Computed values

Q: What does r2SCAN+rVV10 give for boron trichloride (P63/m)?
A: The V/N is 24.8 Å^3/atom.
Measurements on it find a volume of 26.21 Å³/atom (diffraction).

Task: estimate the r2SCAN+rVV10 result for PrRhCd2 (Fm-3m).
Answer: V/N 21.3 Å^3/atom